Calculated properties

CaAlB3 (#62) / PBE / volume: 13 Å³ per atom
CdTe / HSEsol / volume: 34 Å³ per atom; vs measured: volume = 34.01 Å³/atom (diffraction)
KNaTe2 (#194) / r²SCAN+rVV10 / volume: 37 Å³ per atom
NiC4N4H4 (#12) / r²SCAN+rVV10 / volume: 13 Å³ per atom